First-principles data

According to SevenNet-0+D3(BJ) (machine-learned potential), MgZn2O3 [P3m1] (P3m1 order with 17% unlike pairs) has a ΔHf of -1.90 eV atom⁻¹. At the HSE06@PBE level, Ga2SiO5 [Pnma] shows a calculated direct gap Eg,dir of 5.039 eV. According to rigid-ion Morse (force field), karrooite (MgTi2O5) [Cmcm] ((001) biaxial strain, ε = +1%) has a volume of 11.8 Å³ per atom. In the lab, unstrained MgTi2O5 (Cmcm) shows a volume of 11.37 Å³/atom (diffraction). According to DFT (r2SCAN), MnS2 [Pnnm] (+4.5% biaxial strain in the (001) plane) has a highest spin magnetic moment among all atomic sites of 3.069 Bohr magnetons. Experiment gives unstrained MnS2 (pyrite, Pa-3) an ordered moment of 5 μB (for Mn). According to MACE-MPA-0 (machine-learned potential), Nb3TiC3Si [P3m1] has a min. optical phonon freq. at Γ (imag. as negative) of 55.77 1/cm. According to HSE06@PBE, Ga2AlAs3 [Imm2] has a calculated band gap Eg of 1.66 eV. According to rSCAN, Al3AsS3 [R3m] has a calculated band gap Eg of 0.00 eV. According to DFT (PBEsol), SrPbTi2O6 [Fm-3m] ((001) plane strained biaxially by +2%, remaining dimensions unchanged) has an elastic strain energy of 11.82 meV/atom and a mean in-plane stress σ∥ (positive = tensile) of 7.963 GPa. According to DFT (PBEsol), Bi2RuCoO6 [C2/m] (at 3 GPa) (remark: doubtful) has a net magnetization of 0.07 μB per atom. At the LAK level, Mg2Hg3Te5 [Imm2] (remark: doubtful: it includes the strain energy of another functional's geometry) shows a ΔHf of -0.37 eV atom⁻¹. According to DFT (PBEsol), Ba2InTaO6 [P4/mmm] ((110) biaxial strain, ε = -0.5%) has an elastic strain energy of 0.581 meV/atom and a mean in-plane stress σ∥ (positive = tensile) of -1.426 GPa. According to DFT (r2SCAN), TaWS4 [P-3m1] ((0001) biaxial strain, ε = +2.4%) has a calculated band gap Eg of 0.00 eV. According to SevenNet-0+D3(BJ) (machine-learned potential), ordered In2S1.5Se1.5 [P2/m] ((001) biaxial strain, ε = +3%) has an elastic strain energy of 12.87 meV/atom and a mean in-plane stress σ∥ (positive = tensile) of 2.777 GPa. According to WC, HfSnTi2O8 [P2] (remark: doubtful: it includes the strain energy of another functional's geometry) has a ΔHf of -2.85 eV atom⁻¹. At the DFT (PBEsol) level, LuSbAs [C2] (-3% uniaxial strain along [010]) shows a volume of 22.7 Å³ per atom. According to DFT (PBEsol), Cs2TlMnF6 [Fm-3m] has a volume of 19.0 Å³ per atom. At the PBE+D3(BJ) level, InGaSeTe [Cm] ((100) biaxial strain, ε = +0.75%) (remark: doubtful: the gap is so narrow that the bands may be crossed or inverted) shows a calculated band gap Eg of 0.06 eV. At the B3PW91 level, Hg2Cd2S3Se [P3m1] ((11-20) biaxial strain, ε = -0.5%) shows a calculated band gap Eg of 0.85 eV. At the DFT (LDA) level, ordered Sc0.8In0.2N [R-3m] ((0001) plane strained biaxially by +2%, remaining dimensions unchanged) (remark: doubtful) shows an elastic strain energy of 14.39 meV/atom. At the GW (G0W0@PBE) level, h-BN (at 2 GPa) shows a calculated direct gap Eg,dir of 4.610 eV. Measurements on BN (hexagonal (layered), P63/mmc) find a smallest direct gap of 6.42 eV (film, 300 K, photocurrent excitation spectroscopy). At the GFN1-xTB (tight binding) level, c-Si shows a bulk modulus B0 of 84 GPa. As measured, it has a bulk modulus of 102 GPa (diamond structure, single crystal). According to rev-vdW-DF2, ordered GeS0.25Se0.75 [Pmc2_1] (-3% axial strain in the [100] direction) has a volume of 22.8 Å³ per atom. At the MACE-MPA-0 (machine-learned potential) level, HfNb2O6 [C222] shows a bulk modulus B0 of 50 GPa. At the DFT (r2SCAN) level, CdZn3O4 [Cm] (at 8 GPa) shows a me* of 0.15 m_0. According to DFT (PBEsol), TiSiO4 [Cmmm] (remark: doubtful: it includes the strain energy of another functional's geometry) has a ΔHf of -2.91 eV atom⁻¹. According to DFT (PBEsol), an isolated sheet of Bi5SbSeTe8 (uniaxially strained by +1.5% along a shortest lattice vector) has a VBM depth below vacuum of 5.31 eV. At the DFT (PBE) level, V2CN [P-3m1] (spins antiparallel between neighbouring (10-10) planes) (remark: doubtful: it includes the strain energy of another functional's geometry) shows an energy relative to the solution obtained from ferromagnetic initial spins of 4.60 meV per V atom. According to revPBE, Mo5B2Si [I4/mcm] (+2.4% biaxial strain in the (001) plane) has a DOS within ~0.4 eV of EF of 0.648 states/eV per atom. At the DFT (PBEsol) level, Ga3As2Sb [I-4m2] shows a ΔHf of -0.22 eV atom⁻¹. According to optB88-vdW, SrGeCl4 [P4/nmm] has a ΔHf of -1.85 eV atom⁻¹. At the PET-MAD-S 1.6 (machine-learned potential) level, Al4C2Sn [R3m] shows a ΔHf of 0.05 eV atom⁻¹. According to DFT (LDA), BiSbSTe2 [R3m] ((0001) biaxial strain, ε = -1%) has a hole conductivity effective mass (directional harmonic mean) of 0.063 m_0, an elastic strain energy of 1.504 meV/atom and a mean in-plane stress σ∥ (positive = tensile) of -0.852 GPa.